{"compound": "LaAgSeTe", "space_group": "P21/c", "method": "SevenNet-0+D3(BJ) (machine-learned potential)", "softest optical mode frequency at q = 0 (negative if unstable) [cm⁻¹]": 40.97}
{"compound": "Au4NI", "space_group": "I-4m2", "method": "PET-MAD-S 1.6 (machine-learned potential)", "softest optical mode frequency at q = 0 (negative if unstable) [cm⁻¹]": 45.27}
{"compound": "rock-salt CaTe", "space_group": "Fm-3m", "system": "+2% uniaxial strain along [001]", "method": "DFT-PBEsol", "softest optical mode frequency at q = 0 (negative if unstable) [cm⁻¹]": 138.2}
{"compound": "2H-SnS2", "space_group": "P-3m1", "system": "at 1.5 GPa", "lab value": "SnS2 (P-3m1) at ambient pressure: electronic permittivity = 7.6 (in the basal plane)", "method": "PBE+D3(BJ)", "softest optical mode frequency at q = 0 (negative if unstable) [cm⁻¹]": 204.8, "orientationally averaged electronic relative permittivity ε_r,∞": 8.803}
{"compound": "rutile-type ZrO2", "space_group": "P42/mnm", "system": "on the lattice of SnO2", "method": "CHGNet 0.3.0 (machine-learned potential)", "softest optical mode frequency at q = 0 (negative if unstable) [cm⁻¹]": 92.02}
{"compound": "Sc3Al2N5", "space_group": "I4/mmm", "method": "DFT-r2SCAN", "softest optical mode frequency at q = 0 (negative if unstable) [cm⁻¹]": 97.78}
{"compound": "BN", "space_group": "P-6m2", "system": "+2% biaxial strain in the (0001) plane, other dimensions held", "method": "DFT (LDA)", "softest optical mode frequency at q = 0 (negative if unstable) [cm⁻¹]": 44.91}
{"compound": "delta′-NbN", "method": "DFT-r2SCAN", "softest optical mode frequency at q = 0 (negative if unstable) [cm⁻¹]": 174.7}
{"compound": "ZrMoS4", "space_group": "P-6m2", "system": "-2.4% biaxial strain in the (0001) plane", "method": "r2SCAN+rVV10", "softest optical mode frequency at q = 0 (negative if unstable) [cm⁻¹]": 25.08}
{"compound": "ordered InP0.5As0.5", "space_group": "P-4m2", "method": "DFT-r2SCAN", "softest optical mode frequency at q = 0 (negative if unstable) [cm⁻¹]": 60.73}
{"compound": "Ni4InGaSn2", "space_group": "Pmmm", "method": "PET-OMat-S (machine-learned potential)", "softest optical mode frequency at q = 0 (negative if unstable) [cm⁻¹]": 41.50}
{"compound": "Mg2Pb", "space_group": "Fm-3m", "system": "+0.75% biaxial strain in the (001) plane", "method": "DFT-PBEsol", "softest optical mode frequency at q = 0 (negative if unstable) [cm⁻¹]": 175.0}
{"compound": "ordered Mg0.5Zn0.5O", "space_group": "P4mm", "system": "+0.75% uniaxial strain along [001]", "method": "DFT-PBEsol", "softest optical mode frequency at q = 0 (negative if unstable) [cm⁻¹]": 97.98, "orientationally averaged electronic relative permittivity ε_r,∞": 4.214, "long-wavelength index of refraction (isotropic average)": 2.053, "birefringence Δn (n_e − n_o)": -0.028}
{"compound": "HfSeS", "space_group": "P-3m1", "system": "+3% biaxial strain in the (0001) plane", "method": "r2SCAN+rVV10", "softest optical mode frequency at q = 0 (negative if unstable) [cm⁻¹]": 15.08}
{"compound": "Lu3AsSe3", "space_group": "R3m", "method": "PET-OMat-S (machine-learned potential)", "softest optical mode frequency at q = 0 (negative if unstable) [cm⁻¹]": 43.40}
{"compound": "Co2NiAg", "space_group": "R3m", "method": "EAM (force field)", "softest optical mode frequency at q = 0 (negative if unstable) [cm⁻¹]": 61.57}
{"compound": "WMoN2", "space_group": "P-3m1", "method": "PET-OMAD-S (machine-learned potential)", "softest optical mode frequency at q = 0 (negative if unstable) [cm⁻¹]": 80.91}
{"compound": "ordered Ga0.5Al0.5N", "space_group": "P3m1", "system": "-0.8% biaxial strain in the (0001) plane", "method": "DFT-PBE", "softest optical mode frequency at q = 0 (negative if unstable) [cm⁻¹]": 180.5}
{"compound": "lonsdaleite (C)", "system": "-2% biaxial strain in the (0001) plane", "method": "SCC-DFTB (tight binding)", "softest optical mode frequency at q = 0 (negative if unstable) [cm⁻¹]": 579.9}
{"compound": "ordered MgZr0.5Ti0.5O3", "space_group": "P4/mmm", "method": "SevenNet-0 (machine-learned potential)", "softest optical mode frequency at q = 0 (negative if unstable) [cm⁻¹]": -310.2}
{"compound": "Al2GeSiO7", "space_group": "Cm", "method": "SevenNet-0+D3(BJ) (machine-learned potential)", "softest optical mode frequency at q = 0 (negative if unstable) [cm⁻¹]": -37.59}
{"compound": "PbGe2SiO8", "space_group": "Pmmm", "method": "SevenNet-l3i5 (machine-learned potential)", "softest optical mode frequency at q = 0 (negative if unstable) [cm⁻¹]": -56.80}
{"compound": "Hf3Zr2C4N", "space_group": "R3m", "method": "SevenNet-l3i5 (machine-learned potential)", "softest optical mode frequency at q = 0 (negative if unstable) [cm⁻¹]": 76.80}
{"compound": "tetragonal BiOCl", "system": "+4.5% uniaxial strain along [110]", "method": "MACE-MPA-0+D3(BJ) (machine-learned potential)", "softest optical mode frequency at q = 0 (negative if unstable) [cm⁻¹]": 54.16}